Calculated properties

| Compound | Symmetry | System | Functional | Formation energy from the elements [eV atom⁻¹] | experimental value |
|---|---|---|---|---|---|
| hR24-B3W | - | - | DFT-PBE | -0.2 | - |
| F6FeKRb2 | P21/c | - | DFT-PBEsol | -2.6 | - |
| monoclinic Cu2GeS3 | Cc | - | r2SCANh | -0.4 | formation enthalpy -213.7 kJ/mol, or -0.3691 eV/atom (298 K, EMF with Cu4RbCl3I2 solid electrolyte) |
| BBeZr | P-6m2 | spin polarization neglected | DFT-r2SCAN | -0.6 | - |
| BeMnO4Si | Pc | - | r2SCAN+U | -2.8 | - |
| BiCl6K2Tl | Fm-3m | - | r2SCAN+rVV10 | -1.6 | - |
| Ce2CuSi3 | P6/mmm | - | DFT-r2SCAN | -0.8 | - |
| FeRuSi2 | Fm-3m | - | DFT-PBE | -0.5 | - |